First-principles data

compound & symmetry & case & expt. & method & remark & result \\
\hline
Zr4Fe7Si & Pnnm & - & - & r2SCAN meta-GGA & - & density 7.28 g/cm³; ΔE vs. competing phases 8 meV atom⁻¹; cohesive energy (E_coh) 5.33 eV/atom; total density of states (TDOS) at E_F 0.39 per eV per atom \\
Cs2Ge2SiO7 & Pmn21 & - & - & r²SCAN+rVV10 & - & compression modulus 65 GPa \\
NdYBI8 & C2 & - & - & r2SCAN meta-GGA & - & density 3.84 g/cm³; ΔE vs. competing phases 31 meV atom⁻¹ \\
Li2NbF6 & P-31m & - & - & r2SCAN meta-GGA & - & shear elastic modulus 32 GPa; E-modulus 81 GPa \\
NiIr7 & Fm-3m & - & - & r2SCAN meta-GGA & - & shear elastic modulus 209 GPa; E-modulus 524 GPa \\
Li10Mg3Zn7N10(103) surface & P-4m2 & - & - & r2SCAN meta-GGA & may be polar & surface energy 1.21 J/m² \\
Nb16InPbSi6C8 & P-6m2 & - & - & r2SCAN meta-GGA & - & shear elastic modulus 100 GPa; E-modulus 257 GPa \\
Li2MgAl4Te8 & P-4 & - & - & r²SCAN+rVV10 & - & density 4.16 g/cm³; ΔE vs. competing phases 28 meV atom⁻¹; cohesive energy (E_coh) 3.40 eV/atom \\
NdSc7Hf8N16 & R-3m & element: Nd & - & r²SCAN, harmonic & - & r2SCAN-calculated lowest optical vibrational frequency at Γ (minus sign for imaginary modes) 88 cm-1; r2SCAN wavenumber of the highest optical mode at Γ excluding the non-analytical term 660 cm-1; r2SCAN frequency of the softest cell-doubling mode (imaginary shown as negative) 62 cm-1; frequency of the most unstable phonon mode from r2SCAN (negative, or 0 if all modes are stable) 0 cm-1; highest phonon frequency calculated with r2SCAN 660 cm-1; mean phonon wavenumber at the r²SCAN level 344 cm-1 \\
yttrium trifluoride & P-3c1 & - & - & HSE06 hybrid DFT & - & calculated electronic band gap 10.02 eV \\
LiAlSi2As4 & Pc & - & - & r2SCAN meta-GGA & - & total magnetic moment per atom 0.00 μB/atom \\
Pt10As3Te17 & Cm & - & - & r2SCAN meta-GGA & - & E_form -0.41 eV/atom \\
Mn4FeGe3 & P-31m & - & Mn0.8Fe0.2Ge0.6 (alloy, P63/mcm): saturation moment per atom = 1.312 μB (Sucksmith balance) & r2SCAN meta-GGA & - & total magnetic moment per atom 1.88 μB/atom \\
Bi2Sb2F15 & P1 & - & - & HSEsol & - & cell volume per atom 16.5 Å3/atom \\
LiBe6I13 & R-3 & - & - & r²SCAN+rVV10 & - & cell volume per atom 31.3 Å3/atom \\
ScTaB3H & R-3m & - & - & r2SCAN meta-GGA & - & E_form -0.80 eV/atom \\
Ga4V7O16 & R-3m & - & - & r2SCAN meta-GGA & the magnetic order is undecided & total magnetic moment per atom 0.00 μB/atom \\
Na6LiAl3Ge2O12 & P2/m & - & - & derived from HSE06, and from the study of self-trapping (r²SCAN, with the carrier's self-interaction removed), with any spin-orbit correction & - & calculated separation of the self-trapped hole level from the CBM (any SOC correction included in the gap) 3.17 eV \\
Ti3W3Be4Si2(001) surface & Amm2 & - & - & r2SCAN meta-GGA & - & surface energy 3.19 J/m² \\
Li5Ag4AuSc6In4O20 & C2/m & - & - & r2SCAN meta-GGA & - & high-frequency dielectric constant ε_∞ (r2SCAN) 4.67 \\
β-trisilicon tetranitride(12-30) surface & - & - & Si3N4 (phase not stated): mean surface energy = 1.8 J/m² (clean powder) & r2SCAN meta-GGA & - & surface energy 2.44 J/m² \\
Ni2Th7O12 & P-3m1 & - & - & r²SCANh & - & E_form -3.65 eV/atom \\
Li7BaBi & P3m1 & - & - & DFT (PBEsol) & - & total magnetic moment per atom 0.00 μB/atom \\
Heusler Pd2ZrAl & Fm-3m & (211) surface & - & r2SCAN meta-GGA & - & surface energy 1.75 J/m² \\
Ca2Co3O8 & R-3m & - & - & r²SCAN+U & - & formation energy of a surface O vacancy 1.10 eV \\
delta-YDS & Pnma & - & - & HSE06 hybrid DFT & - & E_form -3.37 eV/atom \\
L10 NiCu & P4/mmm & - & - & r2SCAN meta-GGA & - & maximum atomic magnetic moment μ_max 0.37 μB; magnetic polarization J 0.19 T; spin polarization ratio at the Fermi energy (absolute value) 57 %; energy by which FM order is favored over the best competing order 7 meV per magnetic atom \\
YCuOTe & P4/nmm & - & - & r2SCAN meta-GGA & - & shear elastic modulus 31 GPa; E-modulus 83 GPa \\
GeO(SO4) & C2/c & - & - & r2SCAN meta-GGA & - & density 3.95 g/cm³; ΔE vs. competing phases 26 meV atom⁻¹; cohesive energy (E_coh) 4.46 eV/atom \\
Sr2Nd2O5 & Cmcm & - & - & r2SCAN meta-GGA & - & E_form -3.29 eV/atom \\
K2SbAsF10 & P1 & - & - & r²SCAN+rVV10 & - & shear elastic modulus 9 GPa; E-modulus 23 GPa \\
CsHf2N3 & P63/mmc & - & - & r2SCAN meta-GGA & - & density 9.65 g/cm³; ΔE vs. competing phases 3 meV atom⁻¹; cohesive energy (E_coh) 6.10 eV/atom \\